GAM gives carbon dioxide-V a cell volume per atom of 7.7 Å³ per atom. When CO2 (Pa-3) is measured, the volume is 14.82 Å³/atom (150 K, diffraction).

HISS gives BeCa3N2O [P4/mmm, #123] a cell volume per atom of 14.1 Å³ per atom.